Calculated properties

Compound	Space group	Case	Theory	Remark	Result	expt.
Ti2Si3C5	P3m1, #156	-	DFT-PBEsol	doubtful	⟨ε_∞⟩ 11.77; isotropic average of the lattice thermal conductivity tensor at 300 K 77.93 W/(m K); κ_ph(300 K) perpendicular to the c axis 105.1 W/(m K); c-axis lattice thermal conductivity at 300 K 23.53 W/(m K); κ_l,avg (300 K, no isotope scattering) 85.36 W/(m K); zero-frequency electronic refractive index (directional average) 3.431	-
Ba2SrAs2	P-3m1	-	DFT-PBEsol	-	lowest Γ-point phonon frequency excluding acoustic modes (imaginary reported as negative) 70.23 cm⁻¹	-
MgTe2	Pnnm	-	DFT-r2SCAN	-	mean atomic volume 30.5 Å3/atom	MgTe2 (Pa-3): volume 28.89 Å³/atom (diffraction)
In4Se3S	R3m, #160	+2% biaxial (0001) strain at constant perpendicular cell length	DFT (LDA)	-	E_strain 6.492 meV/atom; average in-plane stress (σ_xx + σ_yy)/2 (tensile > 0) 1.826 GPa	-
HfZr2Pt3Ni3Zn3	Imm2, #44	-	DFT-r2SCAN	-	formation energy per atom -0.66 eV atom⁻¹	-
IrNi	P4/mmm	-	PET-OMAD-S (machine-learned potential)	without LO-TO splitting	ω_max(Γ) 246 cm⁻¹	-
fluorite-type PbO2	-	-	MS1	-	DOS within ~0.2 eV of E_F 0.293 states/eV per atom; mean magnitude of the group velocity on the Fermi surface 2.087 10⁵ m/s; relative total energy (Pnnm phase taken as zero) 136.7 meV/atom	-
Ba2Sr2AsSbCl2	P2/m, #10	-	DFT-r2SCAN	-	mean atomic volume 36.3 Å3/atom	-
SnSbSe3	R-3, #148	-	HSE06+D3(BJ)	-	mean atomic volume 26.6 Å3/atom	-
RbZn2BO3Br2	R32, #155	-	DFT-r2SCAN	-	cell parameter a 4.985 angstrom; c-axis length 29.47 angstrom; density 3.415 g/cm³; nearest-neighbor distance averaged over all atoms 1.956 angstrom	a = 4.982, c = 29.2 Å (single crystal, 293 K, single-crystal X-ray diffraction)
MgSnO3	Cmcm, #63	-	rigid-ion Morse (force field)	-	mean atomic volume 11.0 Å3/atom	-
TiZr4	R-3m	-	DFT-HSE06	-	DOS within ~0.2 eV of E_F 1.459 states/eV per atom	-
NiAg8	I4/mmm, #139	-	EAM (force field)	-	mean atomic volume 16.6 Å3/atom	-
Hf3TiO8	I-42m, #121	-	rVV10	-	computed energy band gap 3.49 eV	-
TiIrAs	P-62m, #189	-	DFT-HSE06	without LO-TO splitting	ω_max(Γ) 290 cm⁻¹	-
211 MAX phase Hf2AlC	-	-	SOGGA	-	DOS within ~0.2 eV of E_F 0.287 states/eV per atom	-
Nb4VCrC2N4	Cm, #8	-	DFT-PBEsol	-	mean atomic volume 10.0 Å3/atom	-
scheelite-type ScVO4	I41/a	+0.75% biaxial strain in the (001) plane	DFT-PBEsol	-	mean atomic volume 10.4 Å3/atom	unstrained ScVO4 (I41/amd): volume 11.79 Å³/atom (296 K, diffraction)
HfTi2S5Se	P3m1, #156	-	r2SCAN+D3(BJ)	-	DOS within ~0.2 eV of E_F 0.099 states/eV per atom	-
RbLiCdS2	I-4m2, #119	-	rSCAN	-	computed energy band gap 2.47 eV	-
H2ScBr5	P1, #1	-	r2SCAN+D3(BJ)	-	mean atomic volume 25.6 Å3/atom	-
Cu2ZnSnS2Se2	Fmm2	-	r2SCAN+D3(BJ)-ATM	-	formation energy per atom -0.54 eV atom⁻¹	-
Mg2Sb3As	C2	-	DFT-PBEsol	-	electron effective mass 0.21 mₑ	-
GaAlAsN	Pmc21	-	DFT-PBEsol	-	DOS within ~0.2 eV of E_F 0.022 states/eV per atom; G_Hill 58.94 GPa; E_Hill 150.7 GPa; ν_VRH 0.279; Vickers hardness H_V from an empirical formula 8.900 GPa; polycrystalline P-wave velocity 6.294 km s⁻¹	-
PtAu	P4/nmm, #129	SL with (m, n) = (4, 4)	DFT (LDA)	-	mean atomic volume 15.6 Å3/atom	-
GaP2	Pa-3, #205	-	DFT-PBEsol	-	room-temperature resistivity 20.9 uOhm cm	-
AlHBr	C2/m	on the lattice of InHBr	DFT-PBEsol	-	computed minimum direct band gap 1.543 eV	-
In5As4Sb	Imm2, #44	-	r2SCAN+D3(BJ)	-	mean atomic volume 29.3 Å3/atom	-
Ta3Ti3N4	P4mm	-	DFT-PBEsol	-	K_0 268 GPa	-
Ba2N2Br	C2/c, #15	-	PET-MAD-S 1.6 (machine-learned potential)	-	formation energy per atom -1.42 eV atom⁻¹	-
LaIrGe3	I4mm, #107	-	DFT-HSE06	-	computed energy band gap 0.00 eV	band gap 0 eV (a metal, no gap)
La2Ni3Ge	R-3m, #166	-	DFT-PBEsol	-	computed energy band gap 0.00 eV	-